Simulation summary

ordered PbTe₀.₅Se₀.₅ in No. 123 by LAK -> volume 34.6 Å³/atom
CsCoCl₃ in No. 194 by r²SCAN -> volume 27.4 Å³/atom; vs measured: volume = 27.09 Å³/atom (diffraction)
BiSeI in No. 62 by LDA -> volume 31.2 Å³/atom; vs measured: volume = 32.34 Å³/atom (293 K, diffraction)
Zr₂Si in No. 140 by PET-OMat-S (machine-learned potential) -> volume 19.5 Å³/atom; vs measured: volume = 19.29 Å³/atom (diffraction)
Na₂Li₄InSb in No. 166 by MACE-MPA-0 (machine-learned potential) -> volume 21.0 Å³/atom
PtPdGeSi in No. 31 by GGA-PBEsol -> volume 15.4 Å³/atom
MnTiI₆ in No. 146 by rev-vdW-DF2 -> volume 34.8 Å³/atom
CoNiAsP in No. 25 by LDA -> volume 12.4 Å³/atom
MoAl₁₂ in No. 204 by GGA-PBEsol -> volume 16.5 Å³/atom
Li₂AgP in No. 194 by GGA-PBEsol -> volume 15.4 Å³/atom
Hg₂ZnTeS₂ in No. 44 by PET-OMat-S+D3(BJ) (machine-learned potential) -> volume 26.4 Å³/atom
Ta₃Nb₄VC₂N₆ in No. 8 by GGA-PBEsol -> volume 10.5 Å³/atom